TlVF8 [Amm2], on the lattice of TlNbF8 by evGW0@r²SCAN -> theoretical electronic band gap 4.57 eV
chalcopyrite AlAgS2, +3% shear strain between [110] and [001] by DD-RSH-CAM (remark: doubtful: differences from other cells or methods may come from unequal k-meshes, smearings or other settings) -> theoretical electronic band gap 3.66 eV [measured: unstrained AlAgS2 (chalcopyrite, I-42d): band gap 3.13 eV]
La6InGa [P-6m2], at 3 GPa by HLE17 -> theoretical electronic band gap 0.00 eV
Cd2Mg6S5Te3 [P3m1] by B3LYP -> theoretical electronic band gap 1.74 eV
Sc4InC2Pb [P-6m2, #187] by HSE -> theoretical electronic band gap 0.00 eV
GaAu2Zn [P63/mmc, #194], on the lattice of MgAu2Ga by r²SCAN -> theoretical electronic band gap 0.00 eV
C4H9NO2Se [P-1, #2], on the lattice of C4H9NO2S by HSE06+D3 -> theoretical electronic band gap 5.13 eV
W4Ti [I4/m, #87] by AM05 -> theoretical electronic band gap 0.00 eV
Cd4AsSe2I [Ama2] by HSE -> theoretical electronic band gap 0.71 eV
CTe2 [R-3c], at 1 GPa by HSE06+D3 -> theoretical electronic band gap 1.32 eV
CrN [P63/mmc, #194], -3% uniaxial strain along [1-100], other dimensions held by DFT-LDA -> theoretical electronic band gap 0.00 eV
RbTlAg2Te2 [P-3m1], P-3m1 order with 25% unlike pairs by GGA-PBEsol -> theoretical electronic band gap 0.27 eV
monoclinic Cu2GeS3 [Cc, #9] by vdW-DF-cx -> theoretical electronic band gap 0.39 eV [measured: band gap 1.59 eV (exciton photoluminescence)]
Li4Y4Se3STe4 [Pm, #6] by HSE -> theoretical electronic band gap 2.56 eV
MoNbC2 [P-6m2, #187] by OFR2 -> theoretical electronic band gap 0.00 eV
Zn3SbI3 [Pm, #6] by HSE12 -> theoretical electronic band gap 2.12 eV
Zn6Pd2Pt [C2/m, #12] by LDA (VWN) -> theoretical electronic band gap 0.00 eV
C40 CrSi2, -0.5% uniaxial strain along [0001] by HSE -> theoretical electronic band gap 1.22 eV [measured: unstrained CrSi2 (hexagonal C40, P6222): band gap 0.4 eV (quoted from earlier experiments)]
PtCo4WNb2 [Pmmm, #47] by HSE -> theoretical electronic band gap 0.00 eV
MoS3 [Pnma], +2.4% biaxial strain in the (001) plane by HSE -> theoretical electronic band gap 1.54 eV
TaNbSn4 [I422] by HSE -> theoretical electronic band gap 0.00 eV
CaLiGa3 [I-4m2], on the lattice of CaZnGa3 by GGA-PBEsol -> theoretical electronic band gap 0.00 eV
NbGaSr2O6 [I4/m, #87] by WC -> theoretical electronic band gap 3.50 eV [measured: band gap 3.8 eV (powder, diffuse reflectance)]
C14H8S2 [P21/c, #14], at 4 GPa by HSE06+D3 -> theoretical electronic band gap 2.95 eV